Computed values

[DFT-PBEsol] GeSi3W2 (#65), -2% uniaxial strain along [100]: maximum first-shell bond length around tungsten = 2.670 Å, mean lateral strain ε_lat = 0.425 %
[rev-vdW-DF2] F2OSn2 (#12), +1.6% biaxial strain in the (100) plane: maximum first-shell bond length around oxygen = 2.129 Å, strain perpendicular to the (100) plane = -1.313 %
[GFN1-xTB (tight binding)] AsIn3P2 (#9), +1% uniaxial strain along [001]: total energy per atom referenced to zero strain = 0.502 meV atom⁻¹, uniaxial stress (tension positive) = 0.607 GPa
[DFT-r2SCAN] GaN8Sc4Y3 (#6) (remark: doubtful: it includes the strain energy of another functional's geometry): E_f = -1.81 eV/atom
[DFT (LDA)] L12 LaSn3, +2.25% uniaxial strain along [001], other dimensions held (remark: without LO-TO splitting): highest optical phonon frequency at Γ = 144 cm^-1
[DFT-PBEsol] AlAsBiIn (#25) (remark: without LO-TO splitting): highest optical phonon frequency at Γ = 308 cm^-1
[DFT-PBEsol] Al2AsP (#160), +2.4% biaxial strain in the (0001) plane, other dimensions held: total energy per atom referenced to zero strain = 14.42 meV atom⁻¹, average in-plane stress (σ_xx + σ_yy)/2 (tensile > 0) = 4.233 GPa
[DFT-PBE] Ga5P2As2Sb (Cm): theoretical band gap = 0.60 eV
[GFN1-xTB (tight binding)] NbS8TaW2 (#25), +4.5% biaxial strain in the (010) plane: D(E) averaged from about 0.4 eV below to about 0.4 eV above E_F = 0.590 states/eV per atom, total energy per atom referenced to zero strain = 39.36 meV atom⁻¹, average in-plane stress (σ_xx + σ_yy)/2 (tensile > 0) = 7.302 GPa
[revPBE] Li3LaBi2 (P-3m1), -1% biaxial strain in the (0001) plane (remark: doubtful: the gap is so narrow that the bands may be crossed or inverted): theoretical band gap = 0.10 eV
[DFT-PBEsol] FePtNi (P3m1), -2% biaxial strain in the (0001) plane: D(E) averaged from about 0.2 eV below to about 0.2 eV above E_F = 0.793 states/eV per atom, average v_F = 4.286 10⁵ m/s, degree of spin polarisation around E_F = -56.02 %, largest local magnetic moment (spin contribution) = 2.759 Bohr magnetons, total energy per atom referenced to zero strain = 17.67 meV atom⁻¹, average in-plane stress (σ_xx + σ_yy)/2 (tensile > 0) = -11.23 GPa
[DFT (LDA)] O3W (#129), +1.5% biaxial strain in the (001) plane, other dimensions held (remark: doubtful): harmonic mean of the directional hole effective masses = 1.722 m0
[DFT-PBEsol] HfSe4Ta, two-dimensional structure, +2% uniaxial strain in its plane, at right angles to a shortest lattice vector, other dimensions held: theoretical band gap = 0.00 eV
[PBE+D3(BJ)] B3 OZn, +1.6% uniaxial strain along [111]: V/N = 12.2 Å³ per atom [lab value: unstrained OZn (P63mc): volume = 11.90 Å³/atom (293 K, diffraction)]
[DFT-PBEsol] NiPtRu2 (#99), +2.4% biaxial strain in the (001) plane, other dimensions held: D(E) averaged from about 0.2 eV below to about 0.2 eV above E_F = 1.369 states/eV per atom, average v_F = 3.361 10⁵ m/s, total energy per atom referenced to zero strain = 29.29 meV atom⁻¹, average in-plane stress (σ_xx + σ_yy)/2 (tensile > 0) = 13.71 GPa
[MACE-MPA-0 (machine-learned potential)] Na2CdSe2O6 (R-3m): V/N = 15.5 Å³ per atom